ScSn3Si4 (Pm-3m) was studied in GFN1-xTB (tight binding), where its volume per atom equals 17.9 Å3/atom.
As measured, unstrained MnPtGa (P63/mmc) has a volume of 15.08 Å³/atom (diffraction). MnPtGa (P6_3/mmc) (-1% uniaxial deformation along [1-100]) was studied in PBEsol, where its volume per atom equals 14.2 Å3/atom.
When unstrained Al2O3 (Pna21) is measured, the volume is 8.97 Å³/atom (diffraction). Al2O3 (Pna2_1) (under biaxial strain of +2% in the (001) plane) was studied in PBEsol, where its volume per atom equals 9.3 Å3/atom.
In experiments on unstrained AlPO4 (P3121), the volume is 12.89 Å³/atom (diffraction). AlPO4 (P6_3mc) (under biaxial strain of -1.2% in the (0001) plane) was studied in PBE+D4, where its volume per atom equals 17.7 Å3/atom.
La3Ti2N3O4 (I-4m2) (+2% uniaxial deformation along [110]) was studied in PBE, where its volume per atom equals 13.6 Å3/atom.
Within PBE, SnZrGe2Si2N8 (Pm) (under biaxial strain of -1.5% in the (010) plane) is found to have a volume per atom of 13.1 Å3/atom.
Within SevenNet-l3i5+D3(BJ) (machine-learned potential), Sc2ZrGeO7 (Cmc2_1) is found to have a volume per atom of 11.9 Å3/atom.
Within LDA, LiAlS2 (P3m1) is found to have a volume per atom of 19.0 Å3/atom.
Experimentally, GdTaO4 (P2/c) has a volume of 12.61 Å³/atom (diffraction). Within CHGNet 0.3.0 (machine-learned potential), GdTaO4 (P2/c) is found to have a volume per atom of 13.0 Å3/atom.
As measured, unstrained CdSe (P63mc) has a volume of 28.05 Å³/atom (diffraction). CdSe (Fm-3m) (+3.6% uniaxial strain along [111]) was studied in PW91, where its volume per atom equals 23.8 Å3/atom.
Al6MoO12 (R-3) was studied in PET-OMat-S+D3(BJ) (machine-learned potential), where its volume per atom equals 9.1 Å3/atom.
When unstrained Sb (R-3m) is measured, the volume is 30.14 Å³/atom (diffraction). Within r2SCAN, rhombohedral Sb (under biaxial strain of -2.4% in the (0001) plane) is found to have a volume per atom of 31.0 Å3/atom.
Within MACE-MPA-0 (machine-learned potential), Ga4NAsSb2 (R3m) is found to have a volume per atom of 23.8 Å3/atom.
K2Co4Zn2O7 (P4_2/mnm) was studied in PBE+U, where its volume per atom equals 13.5 Å3/atom.
Within PBE+D3(BJ), AgP2SbSe6 (C2) is found to have a volume per atom of 25.0 Å3/atom.
Within MACE-MPA-0 (machine-learned potential), NbVO4 (Cmmm) (remark: not the ground state) is found to have a volume per atom of 11.6 Å3/atom.
YSc2InN4 (P2/m) (-1% uniaxial strain along [001]) was studied in r2SCAN, where its volume per atom equals 12.5 Å3/atom.
WMo (Ama2) (+2.4% uniaxial deformation along [010]) was studied in PET-OMat-S (machine-learned potential), where its volume per atom equals 16.4 Å3/atom.
wurtzite-stannite Cu2ZnGeS4 (Pmn2_1) was studied in PBEsol, where its volume per atom equals 18.2 Å3/atom.
In3Ga2P5 (R3m) was studied in PBEsol, where its volume per atom equals 23.2 Å3/atom.
NaLaTi2O6 (P4/mmm) was studied in MACE-MPA-0 (machine-learned potential), where its volume per atom equals 12.0 Å3/atom.
NaBiSSe (I41md) was studied in PBE, where its volume per atom equals 25.5 Å3/atom.
In the lab, HgTe (F-43m) shows a volume of 33.50 Å³/atom (diffraction). cinnabar HgTe was studied in PBE, where its volume per atom equals 33.1 Å3/atom.
Within PBEsol, Na4TiP2O9 (Cmme) (+2% uniaxial strain along [001]) is found to have a volume per atom of 13.1 Å3/atom.